Simulation summary

At the PBEsol level, PbFe<sub>2</sub>BaO<sub>6</sub> [P4/mmm] shows a magnetization M of 0.71 Bohr magnetons per atom.

According to PET-OMat-S (machine-learned potential), NiCo<sub>2</sub>Pd [P4/mmm] has a G<sub>VRH</sub> of 82.41 GPa, a Young's modulus E in the Hill approximation of 213.3 GPa, an elastic modulus C<sub>11</sub> of 324.4 GPa, an elastic modulus C<sub>12</sub> of 78.23 GPa, an elastic modulus C<sub>13</sub> of 132.4 GPa and an elastic modulus C<sub>33</sub> of 226.5 GPa.

In experiments on unstrained AlN (P63mc), the volume is 10.43 Å³/atom (diffraction). At the PET-OMAD-S+D3(BJ) (machine-learned potential) level, 2H-aluminium nitride (+0.75% isotropic strain within the (0001) plane) shows a volume per atom of 10.4 Å³/atom.

According to PBE, a two-dimensional structure of gallium monoarsenide (GaAs) (remark: without LO-TO splitting) has a highest optical phonon frequency at Γ of 302 cm⁻¹.

Measurements on BiFeO3 (R3c) find a volume of 12.40 Å³/atom (10 K, diffraction). At the PBEsol level, bismuth iron oxide (BiFeO<sub>3</sub>) [R3c] (NSP calculation) shows a volume per atom of 10.8 Å³/atom.

According to PET-OMat-S (machine-learned potential), HfErC<sub>4</sub> [Pmmm] (+1% isotropic strain within the (010) plane) has a volume per atom of 10.5 Å³/atom.

According to LDA, NiCo<sub>2</sub>Li<sub>3</sub>O<sub>6</sub> [C2/m] (+1.6% isotropic strain within the (001) plane) has a density of states within about 0.4 eV of the Fermi energy of 0.470 states/eV per atom, a DOS spin polarization near E<sub>F</sub> of 33.75 % and a largest local magnetic moment (spin contribution) of 0.828 μB.

According to PW91, ordered Ga<sub>0.375</sub>Al<sub>0.625</sub>As [P3m1] (ordered P3m1 structure with 25% unlike-atom pairs) (remark: doubtful: it includes the strain energy of another functional's geometry) has a formation energy from the elements of -0.46 eV per atom.